[an optimally tuned hybrid (PBE-based, with a spin-orbit correction)] monoclinic NaCa3AlAs2Se2 (#10): calculated E_g,dir − E_g,fund (OT hybrid functional) = 0.00 eV
[DFT-HSE06] pyrochlore La2Ti2O7 (#227): calculated smallest direct gap = 4.47 eV, density ρ = 5.75 g cm⁻³, formation energy with respect to competing phases = 60 meV per atom; vs experimental value: La2Ti2O7 (P21): optical gap = 4.05 eV (from a Tauc plot, at an unstated temperature, by diffuse reflectance, on a powder); La2Ti2O7 (monoclinic layered perovskite, P21): density = 5.78 g/cm³ (theoretical density from unit cell)